Computed values

[PET-OMAD-S (machine-learned potential)] γ-O7Si2Y2, (010) face, 16.2 Å film: γ_surf = 1.07 J/m²
[PBEsol] RbVF3 (Pm-3m), W substituting for V, 1 in 8 (remark: doubtful): substitution energy = 5.98 eV
[r²SCAN] CGe3Si6Sn2 (Cm, #8) (remark: doubtful: it includes the strain energy of another functional's geometry): excess enthalpy over a mechanical mixture of Cm Si6CSn5 and Cm Si6CGe5 = 33.44 meV atom⁻¹
[r²SCAN] Ag2Li3Mg3 (Amm2, #38): density of states N(E) averaged over approximately E_F ± 0.4 eV = 0.320 states/eV per atom
[LDA] MoSe4Ti, free-standing 2D crystal: density of states N(E) averaged over approximately E_F ± 0.4 eV = 0.618 states/eV per atom
[PBEsol] GeSiCSn (R3m), (11-20) surface, 7.4 Å film: mean nearest-neighbour distance = 2.052 Å, slab thickness d between the centres of the outermost atoms = 6.771 Å, smallest interatomic separation = 1.792 Å
[optB88-vdW] scheelite O4SrW, P at the O position, 1 in 16: net spin magnetization integrated over the cell = 1 μ_B, highest spin magnetic moment among all atomic sites = 0.311 μ_B
[LDA] Mg4Ge2SnSiN8 (P1): ΔH_f = -1.08 eV per atom
[PET-OMat-S (machine-learned potential)] Al2NiRu (P4/mmm, #123): elastic stiffness constant C44 = 104.7 GPa
[PBEsol] BrK (Pm-3m, #221): low-frequency dielectric constant = 8.3; vs experiment: BrK (phase not stated): static permittivity 4.9 (298 K, dc)
[HSE06] stishovite (SiO2) (P42/mnm), (110) surface, 12.0 Å film: VBM depth below vacuum = 9.29 eV; vs experiment: SiO2 (amorphous): ionisation energy 9.4 eV
[PBEsol] AlInO3 (C2/m, #12) (remark: without LO-TO splitting): highest phonon wavenumber at q = 0 (without LO–TO splitting) = 779 cm^-1
[PBEsol] Sn7Zr10 (P-31m, #162), As at the Sn position (6-fold site), 1 in 14: a-axis length = 8.544 Å, c = 5.850 Å, average distance from the dopant site to its 6 nearest neighbors = 2.659 Å, lattice volume change on a per-atom basis = -1.237 %
[HSE06] I2Te2Th (C2/m, #12), free-standing 2D crystal, 2 layers: calculated energy band gap = 1.85 eV
[PBE] Fe2Ni3 (Immm, #71): total magnetic moment per atom = 1.43 μB per atom; vs experiment: Fe0.4Ni0.6 (alloy, Fm-3m): saturation moment per atom 1.5 μB (magnetisation)
[PBEsol] Al3AsIn2P4 (R3m, #160): minimum optical phonon frequency ω_min at the Γ point (imaginary modes negative) = 43.43 cm^-1
[HSE06@PBE] AlN, (110)-oriented film, about 11 Å thick, with In for the outermost Al: calculated energy band gap = 1.40 eV
[PBE] NaLiTaNbO6 (R3): harmonic mean of the directional hole effective masses = 2.934 mₑ, Voigt–Reuss–Hill shear modulus = 54.31 GPa, polycrystalline Young's modulus (Hill) = 138.1 GPa, elastic stiffness constant C11 = 184.3 GPa, elastic stiffness constant C12 = 50.78 GPa, elastic stiffness constant C13 = 58.58 GPa
[r²SCAN] AlGa4P5 (Imm2, #44), (100) face, 5.8 Å film: EA = 4.99 eV
[PBEsol] SnSi5C6 (R3), Ga substituting for Sn, 1 in 4: a-axis length = 5.444 Å, c = 15.48 Å, average distance from the dopant site to its 4 nearest neighbors = 2.017 Å, lattice volume change on a per-atom basis = -1.100 %
[optB86b-vdW] CdGeSe3 (R3m), sheet, 1 layer: density of states N(E) averaged over approximately E_F ± 0.2 eV = 0.533 states/eV per atom
[LDA] GeSb2Sn (R3m, #160), (11-20) face, 7.3 Å film (remark: doubtful): vacuum work function = 4.67 eV
[PBE] CoFe3Ni8 (Cmmm, #65): a-axis length = 4.997 Å, lattice parameter b = 14.97 Å, c = 3.568 Å
[PBE] In2Ga2As3Sb (P1): a-axis length = 4.289 Å, lattice parameter b = 7.422 Å, c = 7.491 Å
[PET-OMat-S (machine-learned potential)] Ge4Si (C2/m): atomic volume = 23.1 Å³/atom
[r²SCAN] As2B4BiSb (P-42m, #111): calculated energy band gap = 0.77 eV
[PBE] Ga2InN3 (Cm, #8), neutral Ga vacancy defect (site 1 of 4), 24-atom cell, from the pure elements (remark: doubtful: it includes the strain energy of another functional's geometry): defect formation enthalpy ΔH_f = 6.99 eV
[MACE-MPA-0 (machine-learned potential)] MgPbHfTiO6 (R3m) (remark: doubtful: the cell and its end members may not have kept one structure): excess enthalpy over a mechanical mixture of R3m Pb2HfTiO6 and R3m Mg2HfTiO6 = -6.059 meV atom⁻¹
[PBEsol] Mn3Sn (P63/mmc, #194), (0001) face, 4.2 Å film: density of states N(E) averaged over approximately E_F ± 0.2 eV = 1.405 states/eV per atom, spin polarization ratio near the Fermi energy = 8.34 %, highest spin magnetic moment among all atomic sites = 2.530 μ_B
[PBEsol] AsCdK4P (R3m, #160): atomic volume = 36.2 Å³/atom
[LDA] hcp Rh (P63/mmc, #194), (0001) face, 11.0 Å film: calculated energy band gap = 0.00 eV; vs experiment: bulk Rh (phase not stated): band gap 0 eV (a metal, no gap)
[PBE0@PBE] HfSSe (P3m1), sheet, 3 layers (remark: doubtful: the k-mesh, or the interpolation on it, may be too coarse): EA = 4.39 eV